First-principles data

compound & symmetry & system & method & remark & result & observed \\
\hline
Ga4TiO8 & P-1 & Br substituting for O (next to 3 Ga), 1 in 16 & HSE06 & - & computed widest band gap in the vicinity of the Fermi level 3.588 eV; computed energy gap between occupied and unoccupied states 0.000 eV & - \\
ScAlN2 & Pm & Ge substituting for Al (site 3 of 4), 1 in 8 & HSE06 & - & computed widest band gap in the vicinity of the Fermi level 3.441 eV; computed energy gap between occupied and unoccupied states 0.000 eV & - \\
SiO2 & Pmma & - & HSE06 & - & computed widest band gap in the vicinity of the Fermi level 7.206 eV; computed energy gap between occupied and unoccupied states 7.206 eV & SiO2 (amorphous, fused silica): band gap = 9.0 eV (298 K) \\
MgMoF6 & P-31c & V substituting for Mo, 1 in 6 & HSE06 & doubtful & computed widest band gap in the vicinity of the Fermi level 1.738 eV & - \\
Al3PSb2 & Pm, #6 & Sn_Sb (site 4 of 4), 1 in 16 & TASK & - & computed widest band gap in the vicinity of the Fermi level 1.312 eV; computed energy gap between occupied and unoccupied states 0.000 eV & - \\
K2AuAsS4 & P21/m & - & rev-vdW-DF2 & - & computed widest band gap in the vicinity of the Fermi level 0.899 eV; computed energy gap between occupied and unoccupied states 0.899 eV & - \\
monoclinic FeNa3F6 & - & - & TM & - & computed widest band gap in the vicinity of the Fermi level 1.916 eV; computed energy gap between occupied and unoccupied states 1.916 eV & - \\
trirutile Ta2ZnO6 & - & Ag_Ta, 1 in 8 & HISS & - & computed widest band gap in the vicinity of the Fermi level 2.549 eV; computed energy gap between occupied and unoccupied states 2.096 eV & undoped Ta2ZnO6 (Pbcn): band gap = 4.36 eV \\
Ba2LaSbO6 & C2/m & Bi substituting for Sb, 1 in 4 & r²SCAN & - & computed widest band gap in the vicinity of the Fermi level 3.046 eV; computed energy gap between occupied and unoccupied states 3.046 eV & - \\
lanthanum yttrium oxide La3YO6 & P-6m2, #187 & neutral V_O, 30-atom cell & r2SCAN+D3(BJ) & doubtful: the moment doesn't fit the electron count, so bands are partly filled on this k-mesh & computed widest band gap in the vicinity of the Fermi level 1.637 eV; computed energy gap between occupied and unoccupied states 0.000 eV & - \\
post-perovskite MgSiO3 & - & Be_Mg, 1 in 6 & HSE06 & - & computed widest band gap in the vicinity of the Fermi level 6.781 eV; computed energy gap between occupied and unoccupied states 6.781 eV & undoped MgSiO3 (enstatite, Pbca): band gap = 8.8 eV (300 K, normal-incidence specular reflectance) \\
mercury iodide HgI2 & - & Al_Hg in a sheet, 1 in 8 & LDA & - & computed widest band gap in the vicinity of the Fermi level 1.528 eV; computed energy gap between occupied and unoccupied states 0.000 eV & - \\
calcium beryllium nitride Ca2BeN2 & I4/mmm, #139 & O_N, 1 in 10 & HSE06 & - & computed widest band gap in the vicinity of the Fermi level 1.714 eV; computed energy gap between occupied and unoccupied states 0.000 eV & - \\
LuVO4 & C2/c & Fe substituting for V, 1 in 4 & PBEsol & doubtful & computed widest band gap in the vicinity of the Fermi level 0.406 eV & undoped LuVO4 (I41/amd): band gap = 3.87 eV (luminescence excitation spectra) \\
MgH2OCl2 & Pnma, #62 & Se_Cl (4-fold site), 12.5% Se & HSE06 & doubtful & computed widest band gap in the vicinity of the Fermi level 3.300 eV; net magnetic moment of the simulation cell (spin only) 0.333 μB; maximum local spin moment 0.188 μB & - \\
Al5GaAs3Sb3 & Pmm2, #25 & - & HSE06 & - & computed widest band gap in the vicinity of the Fermi level 1.343 eV; computed energy gap between occupied and unoccupied states 1.343 eV & - \\